First-principles data

crystal & space group & case & theory & remark & result & experiment \\
\hline
Sr2Mg6Zn3 & P-62m & (10-10) slab, 14.7 Å thick film & r²SCAN+D3(BJ)-ATM & - & work function Φ 3.24 eV & - \\
CaLaCuGa & - & (110)-cut slab, thickness ~10 Å, Sr replacing the outermost Ca atoms & HISS & - & calculated VBM–CBM gap 0.00 eV & - \\
Rb2ZrBr6 & - & (111)-cut slab, approximately 12 Å thick, indexed in the ordered unit cell, with K on the outermost Rb sites & HISS & - & calculated VBM–CBM gap 4.47 eV & - \\
RbH4VO2F4 & C2/c & neutral F monovacancy (site 2 of 2), cell size N_atoms = 24 & MS-PBEl & - & total magnetic moment per cell 5 Bohr magnetons; highest spin moment of any atom 2.548 Bohr magnetons & - \\
Ta5Ni8 & R-3m & (10-11) slab, 4.1 Å thick film & optB88-vdW & - & work function Φ 4.26 eV & - \\
Pb2SeTe & Pm & Sb substitutional on Te (site 2 of 3), 1 out of 6 & LDA & doubtful: it includes the strain energy of another functional's geometry & substitution energy E_sub 1.04 eV & - \\
TiCl2 & - & Zr substitutional on Ti in a sheet, 1 out of 12 & r2SCAN & - & calculated width of the largest electronic gap close to EF 1.042 eV; calculated energy separation between the highest filled and lowest empty states 1.042 eV & - \\
CaIrO3-type MgSiO3 & - & Se substitutional on Mg, 1 out of 6 & r2SCAN & - & substitution energy E_sub 8.93 eV & - \\
Mg2Zn2SSe3 & Cm & - & HSE06 & - & calculated VBM–CBM gap 2.74 eV & - \\
SrTaNO2 & Pm & neutral Ta monovacancy (next to 3 N and 3 O), 30-atom supercell, referenced to the pure elements & MS1 & doubtful: it includes the strain energy of another functional's geometry & formation enthalpy 7.42 eV & - \\
Mg2CdZnTe4 & R3m & neutral Mg-on-Cd antisite defect, 32-atom supercell, referenced to the pure elements & MACE-MPA-0 (machine-learned potential) & - & formation enthalpy -0.83 eV & - \\
FeCr2S4 & C2/m & - & PBEsol & - & lattice parameter along the a axis 11.43 Å; lattice parameter b 3.101 Å; lattice parameter c 5.627 Å; density 5.299 g/cc; average distance from each atom to its closest neighbor 2.229 Å; cell angle beta (conventional cell) 115.2 degrees & a = 12.84, b = 3.44, c = 5.94 Å (X-ray diffraction, on the paper's own axes), density = 4.09 g/cm³ (zolenskyite) \\
BaSr2In3Sn3H3 & R3 & - & PBEsol & - & formation energy from the elements -0.45 eV atom⁻¹ & - \\
CaBiS2Cl & C2/m & (100) surface, 13.2 Å film & r2SCAN & - & electron affinity (EA) 4.07 eV & - \\
In3Al2P4As & Imm2 & (1 0 0) slab, 8.1 Å thick film & r2SCAN & - & E_surf 0.78 J/m² & - \\
NiTi2O5 & Cmcm & (0 0 1) slab, 4.9 Å thick film & rigid-ion Morse (force field) & - & E_surf 1.47 J/m² & - \\
Sn4S5SeTe2 & Pm & Br substitutional on S (site 5 of 5), 1 out of 10 & LDA & - & density of states N(E) averaged over approximately EF ± 0.4 eV 0.283 states/eV per atom & - \\
CoIrRu16 & C2/m & - & vdW-DF2 & doubtful: it includes the strain energy of another functional's geometry & formation energy from the elements 0.22 eV atom⁻¹ & - \\
Hf3Zr3FeBi2 & P31m & Sc substituting for Zr, 1 in 9 & r2SCAN & - & substitution energy E_sub -0.39 eV & - \\
Rb2Au2SeTe & Amm2 & (0 1 0) slab, 14.0 Å thick film & r2SCAN & doubtful: the cells may differ in a second way, such as a distortion that only some of them made, so their differences needn't come from the stated change & VBM depth below vacuum 4.57 eV & - \\
HfNb3C2N2 & Cm & neutral C monovacancy (next to 2 Hf and 4 Nb), 32-atom supercell, referenced to the pure elements & HSE06 & doubtful: it includes the strain energy of another functional's geometry & formation enthalpy 1.28 eV & - \\
VSnS4 & P2/c & ultrathin sheet, 1 monolayer & HISS & - & magnetization M 0.17 μ_B/atom & - \\
Pb3ZnSSe3 & Amm2 & - & PBEsol & - & formation energy from the elements -0.47 eV atom⁻¹ & - \\
Ta2Pt9Ni & P4/mmm & - & r2SCAN & - & density of states N(E) averaged over approximately EF ± 0.4 eV 0.496 states/eV per atom; DOS spin polarization near EF -30.65 %; highest spin moment of any atom 1.096 Bohr magnetons & - \\